InSe [P-3m1], start: r²SCAN by GW (G0W0 from r2SCAN) => theoretical band gap 1.26 eV; vs experimental value: InSe (phase not stated): band gap = 1.25 eV
copper(I) sulfide [P6_322] by HSE06 => theoretical band gap 0.00 eV; vs experimental value: Cu2S (phase not stated): band gap = 1.2 eV
AlCoBeO4 [P4_122] by HSE06 => theoretical band gap 4.61 eV
neodymium tantalate [P2_1/c] by DD-r2SCANH (remark: 4f levels left out) => theoretical band gap 5.98 eV
InSCl [R3m] by r2SCAN+rVV10 => theoretical band gap 2.74 eV
V2O5 [I4/m] by HSE06 => theoretical band gap 3.24 eV; vs experimental value: V2O5 (orthorhombic alpha-V2O5, Pmmn): optical gap = 2.47 eV (powder, UV-Vis absorption)
Ca5Mg4N6 [C2/m] by HSE06 => theoretical band gap 2.87 eV
ZnSr2P2 [Cmc2_1] by HSE06 => theoretical band gap 1.54 eV
Li2ZrO3 [Fddd] by HSE06 => theoretical band gap 5.57 eV; vs experimental value: Li2ZrO3 (C2/c): smallest direct gap = 5.5 eV (powder, UV-vis diffuse reflectance)
PdCuCs2Cl5 [P4/mmm] by r²SCAN => theoretical band gap 0.27 eV
InSrBaO3Cl [P4/nmm] by HSE06 => theoretical band gap 3.78 eV
rubidium hydroxide [Cmc2_1] by HSE06 => theoretical band gap 5.32 eV